Within PBE0, γ-CuI (space group No. 216) (biaxial ε∥ = -0.75%, (111) plane) is found to have a theoretical minimum direct energy gap of 2.917 eV. In the lab, unstrained CuI (F-43m) shows a band gap of 2.95 eV (298 K). Within PET-OMAD-S (machine-learned potential), CaF2-type CoSi2 (uniaxial strain ε = -0.5% along [111]) (remark: without LO-TO splitting) is found to have a highest optical phonon frequency at Γ of 343 cm-1. Within BLYP, cubic PbS (space group No. 216) is found to have a volume of 38.7 A^3/atom. As measured, PbS (Fm-3m) has a volume of 26.06 Å³/atom (250 K, diffraction). pyrite-type SiP2 (space group Pa-3) was studied in PBE+D3, where its K0 equals 113 GPa. Measurements on SiP2 (phase not stated) find a bulk modulus of 128.4 GPa (298 K). Within rVV10, hexagonal ReTaS4 (space group No. 187) (under an applied pressure of 1 GPa) is found to have a theoretical bandgap of 0.00 eV. Within PBEsol, monoclinic Ta2SnMnO8 (space group No. 12) (biaxial ε∥ = +2.4%, (100) plane) is found to have a largest atomic spin magnetic moment of 4.329 μ_B, a strain energy Es of 5.514 meV/atom and a direction-averaged in-plane stress σip (positive for tension) of 2.639 GPa. orthorhombic YPt2AgO4 (space group No. 71) (lattice fixed to that of AgPt2BiO4) was studied in PBEsol, where its mean distance to the closest neighbouring atom equals 2.073 Å and its average nearest-neighbor distance at the 8-coordinate Y site equals 2.425 Å. Within MACE-MPA-0+D3(BJ) (machine-learned potential), MgAl2S2Se2 (space group R-3m) (-2.4% biaxial strain in the (0001) plane, other dimensions held) is found to have a strain energy Es of 11.21 meV/atom and a direction-averaged in-plane stress σip (positive for tension) of -3.572 GPa. Within PBE, cubic MoCo (space group No. 221) is found to have a volume of 13.5 A^3/atom. monoclinic Ta2ScLuO8 (space group No. 5) (biaxial ε∥ = -2%, (001) plane) was studied in PBE, where its volume equals 11.5 A^3/atom. A free-standing 2D crystal of HfVS2Se2 (uniaxial Δa/a0 = -1%, with a the shortest lattice vector) was studied in PW91, where its magnetic moment per atom equals 0.18 μB per atom. Within PBEsol, tetragonal CdTi2N2 (space group No. 99) (under an applied pressure of 10 GPa) is found to have a unit cell dimension a of 3.834 Å, a unit cell dimension c of 4.928 Å, a density of 5.413 g/cm³ and a mean distance to the closest neighbouring atom of 1.998 Å. tetragonal SnZnCu2Se4 (space group No. 121) (biaxial ε∥ = -1.6%, (001) plane) was studied in HSE06, where its theoretical bandgap equals 0.62 eV. When unstrained SnZnCu2Se4 (kesterite, I-4) is measured, the band gap is 1.05 eV (300 K, direct). Within PBEsol, Tl6ClBr5 (space group C2/m) is found to have an E_f of -0.90 eV atom⁻¹. Within GFN1-xTB (tight binding), orthorhombic TiO2 (space group No. 29) (under an applied pressure of 6 GPa) is found to have an enthalpy referenced to the fluorite-type polymorph of -404.0 meV/atom. Within LDA, orthorhombic PbSe (space group No. 63) is found to have a volume of 26.6 A^3/atom. Measurements on PbSe (Fm-3m) find a volume of 28.45 Å³/atom (120 K, diffraction). tetragonal ordered Cd0.2Zn0.8Se (space group No. 119) (uniaxial strain ε = -1% along [001]) was studied in PBE, where its unit cell dimension a equals 4.127 Å, its unit cell dimension c equals 28.99 Å, its density equals 5.170 g/cm³, its mean distance to the closest neighbouring atom equals 2.506 Å, its smallest first-neighbour distance of zinc equals 2.486 Å and its distance from Zn to its farthest first-shell neighbor equals 2.492 Å. Within LDA, LaSc4InN6 (space group C2/m) (remark: doubtful: it includes the strain energy of another functional's geometry) is found to have an E_f of -1.67 eV atom⁻¹. Within PBE, T′-CuPr2O4 (space group No. 139) (biaxial ε∥ = +1.6%, (001) plane) is found to have a density of states N(E) averaged over approximately EF ± 0.2 eV of 1.734 states/eV per atom, a spin polarization near the Fermi level of 95.28 %, a largest atomic spin magnetic moment of 1.714 μ_B, a strain energy Es of 7.240 meV/atom and a direction-averaged in-plane stress σip (positive for tension) of 5.662 GPa. As measured, unstrained CuPr2O4 (I4/mmm) has an ordered moment of 0.4 μB (for Cu, neutron diffraction). monoclinic AlScSi2O7 (space group No. 5) ((100) plane strained biaxially by +1.5%, remaining dimensions unchanged) was studied in GLLB-SC, where its mh* (harmonic average over directions) equals 3.043 m_0. tetragonal ZnSnS2 (space group No. 99) (under an applied pressure of 2 GPa) was studied in PBE+D3(BJ) (remark: doubtful), where its density of states N(E) averaged over approximately EF ± 0.4 eV equals 0.201 states/eV per atom. orthorhombic TiAl2SrO6 (space group No. 44) (biaxial ε∥ = -3%, (010) plane) was studied in PBE, where its distance from Sr to its farthest first-shell neighbor equals 2.446 Å and its lattice strain Δd/d0 of the (010) planes equals 3.657 %. Within RPBE, tetragonal MgBaAsCl (space group No. 129) is found to have a volume of 31.1 A^3/atom. Within PBEsol, monoclinic PdPt3Si4 (space group No. 6) (biaxial ε∥ = +3.6%, (100) plane) is found to have a distance from Pd to its farthest first-shell neighbor of 3.005 Å and a lattice strain Δd/d0 of the (100) planes of -3.159 %.